First-principles data

Formula & Space group & Case & Method & Remark & Result & expt. \\
\hline
GeSbTe3 & R-3 & - & PBEsol+D3(BJ) & - & V/N 29.9 A^3/atom & - \\
ZnSe & R3m & - & Stillinger-Weber (force field) & without LO-TO splitting & highest-frequency Γ mode without LO–TO splitting 338 cm⁻¹ & ZnSe (zinc blende, F-43m): highest zone-centre phonon = 205 cm⁻¹ (powder, 300 K, Raman scattering) \\
TaNb2 & P4/mmm & - & SevenNet-0 (machine-learned potential) & - & V/N 18.3 A^3/atom & - \\
Hf2WCu & P4/mmm & - & LDA & - & minimum optical phonon frequency ω_min at the Γ point (imaginary modes negative) 96.01 cm⁻¹ & - \\
KIn3Br4 & Cmmm & - & r²SCAN & - & calculated lowest direct band-gap energy E_dir 1.670 eV & - \\
AlP & P42/mnm & -1.5% biaxial strain in the (100) plane & r²SCAN & - & minimum optical phonon frequency ω_min at the Γ point (imaginary modes negative) 51.75 cm⁻¹; direction-averaged optical dielectric constant 7.131; long-wavelength refractive index n∞ averaged over polarisation directions 2.670 & unstrained AlP (F-43m): electronic permittivity = 7.54, refractive index = 3.03 (near band-gap wavelength) \\
In5GaAl2O12 & P1 & - & r²SCAN & - & electron band mass 0.25 mₑ & - \\
wurtzite-derived Zn2PN3 & - & +2% uniaxial deformation along [100], cell otherwise fixed & PET-OMat-S (machine-learned potential) & - & strain energy per atom 3.922 meV/atom; uniaxial stress (tension positive) 5.758 GPa & - \\